Crystal; Space group; Case; measured; Theory; Calculated band gap [eV]
lead cadmium selenide PbCd4Se5; Imm2, no. 44; -; -; HSE06 hybrid DFT; 1.9
PbSiC2; Pmm2, no. 25; on the lattice of SnSiC2; -; optB88-vdW; 0.0
C2Cl3N; Cmc21; at 3 GPa; -; HISS; 6.5
C12H8AuN5O3; C2, no. 5; +1.5% biaxial strain in the (001) plane; -; HSE06+D3(BJ); 2.4
BaAgPO4; P-42c, no. 112; -; -; r2SCAN meta-GGA; 2.7
palladium silver fluoride PdAgF4; C2/m, no. 12; -; -; SCAN+rVV10; 0.0
In3Ga3P5As; P3m1, no. 156; +2% uniaxial strain along [1-100]; -; HSE06@PBE; 1.2
LiAlZr2O6; Pmm2; -; -; r2SCAN meta-GGA; 2.8
C54H58Sn2; P-1, no. 2; -; -; HSE06+D3(BJ); 1.1
Li-Lu-Ni-Pb compound LiLuNiPb; F-43m, no. 216; -; -; DFT-LDA; 0.4
NpCuPO; P4/nmm, no. 129; -; -; r2SCAN meta-GGA; 0.0
InAl5As3Sb3; P3m1, no. 156; -; -; SOGGA11-X; 2.6
B19 TiPd; Pmma, no. 51; -; -; HSE06 hybrid DFT; 0.0
α-quartz SiO2; P3121, no. 152; -; optical gap = 8.5 eV (the onset of absorption, not the exciton's peak, at 80 K, by optical absorption, on a single crystal); HSE06@PBE; 7.8
Re-Al compound ReAl; Pm-3m, no. 221; on the lattice of MnAl; -; r2SCAN meta-GGA; 0.0
molybdenum rhenium sulfide MoReS4; -; 2D slab; -; r2SCAN+SOC; 0.0